Calculated properties

crystal & symmetry & system & expt. & method & atomic volume [Å^3/atom] \\
\hline
nitratine (NNaO$_3$) & R$\bar{3}$c & under biaxial strain of +0.75% in the (11$\bar{2}$0) plane & unstrained NNaO3 (R-3c): volume 12.69 Å³/atom (diffraction) & PET-OMAD-S (machine-learned potential) & 12.6 \\